Computed values

At the r2SCAN+rVV10 level, Cs2MgI2Br2 [I4/mmm] shows an average volume per atom of 39.2 Å3/atom. According to DFT (r2SCAN), α-TeO2 has an average volume per atom of 15.1 Å3/atom. Experimentally, it has a volume of 14.70 Å³/atom (diffraction). At the DFT (r2SCAN) level, Cu2InCrSe4 [Pm, monoclinic] shows an average volume per atom of 20.7 Å3/atom. At the optB86b-vdW level, BN [R-3m, rhombohedral] shows an average volume per atom of 8.9 Å3/atom. When BN (F-43m) is measured, the volume is 5.91 Å³/atom (diffraction). At the DFT (r2SCAN) level, LuHSe [P-6m2, hexagonal] shows an average volume per atom of 15.6 Å3/atom. At the r2SCAN+rVV10 level, K2SnH2S3 [P1, triclinic] shows an average volume per atom of 23.5 Å3/atom. At the HSE06+D3 level, Bi2Te3 [R-3m, rhombohedral] shows an average volume per atom of 32.4 Å3/atom. In the lab, Bi2Te3 (R-3m) shows a volume of 33.95 Å³/atom (diffraction). At the rev-vdW-DF2 level, NH4In2I3 [P-42m, tetragonal] shows an average volume per atom of 22.5 Å3/atom. According to r2SCAN+rVV10, Ba2Ag2Te3 [R-3m, rhombohedral] has an average volume per atom of 34.1 Å3/atom. At the r2SCAN+rVV10 level, Ga2ZrSe4 [R3m, rhombohedral] shows an average volume per atom of 24.9 Å3/atom. At the r2SCAN+rVV10 level, Ba3MoO3N2 [Fmm2, orthorhombic] shows an average volume per atom of 18.1 Å3/atom. At the DFT (r2SCAN) level, W2ReFe2 [R-3m, rhombohedral] shows an average volume per atom of 14.2 Å3/atom. At the DFT (r2SCAN) level, RuP4 [C2/m, monoclinic] shows an average volume per atom of 16.0 Å3/atom. In experiments on RuP4 (P-1), the volume is 15.44 Å³/atom (diffraction). According to DFT (r2SCAN), BaIn2Al2 [I4/mmm, tetragonal] has an average volume per atom of 26.6 Å3/atom. According to r2SCAN+U+rVV10, KCrO2 [R-3m, rhombohedral] has an average volume per atom of 11.9 Å3/atom. Experimentally, it has a volume of 11.97 Å³/atom (diffraction). According to r2SCAN+rVV10, Ca2SbI [R-3m, rhombohedral] has an average volume per atom of 34.2 Å3/atom. According to DFT (r2SCAN), CaCu3Zn2 [Cmmm, orthorhombic] has an average volume per atom of 15.6 Å3/atom. At the DFT (r2SCAN) level, Zr2I3Cl [Cm, monoclinic] shows an average volume per atom of 32.1 Å3/atom. According to DFT (r2SCAN), NdReOsB2 [Fdd2, orthorhombic] has an average volume per atom of 15.3 Å3/atom. According to r2SCAN+U, LiNi2FeO4 [I-4m2, tetragonal] has an average volume per atom of 8.9 Å3/atom. At the r2SCAN+rVV10 level, Ba2GeI6 [P-3, trigonal] shows an average volume per atom of 38.9 Å3/atom. According to r2SCAN+rVV10, tetragonal PbSnF4 has an average volume per atom of 15.6 Å3/atom. At the DFT (r2SCAN) level, Bi2ZnPdO6 [P21/c, monoclinic] shows an average volume per atom of 12.5 Å3/atom. According to DFT (r2SCAN), BaSnOTe [P4/nmm] has an average volume per atom of 30.0 Å3/atom. At the hybrid DFT (HSE06) level, CsRb2BiF6 [Pmmm] shows an average volume per atom of 20.8 Å3/atom. According to DFT (r2SCAN), LaPdGe2 [Cmcm, orthorhombic] has an average volume per atom of 21.2 Å3/atom. At the DFT (r2SCAN) level, KI3O8 [P-421m, tetragonal] shows an average volume per atom of 18.2 Å3/atom. At the DFT (r2SCAN) level, Na2Pd3Ge5 [Ibam, orthorhombic] shows an average volume per atom of 18.5 Å3/atom. At the DFT (r2SCAN) level, YbCd2P2 [P-3m1, trigonal] shows an average volume per atom of 21.8 Å3/atom. According to DFT (r2SCAN), B2 LaHg has an average volume per atom of 29.6 Å3/atom. Experiment gives LaHg (Pm-3m) a volume of 28.85 Å³/atom (diffraction). At the DFT (r2SCAN) level, Cs3CuGe4 [Pmmn, orthorhombic] shows an average volume per atom of 35.6 Å3/atom. At the r2SCAN+rVV10 level, HgSb2S4 [C2/m, monoclinic] shows an average volume per atom of 28.3 Å3/atom.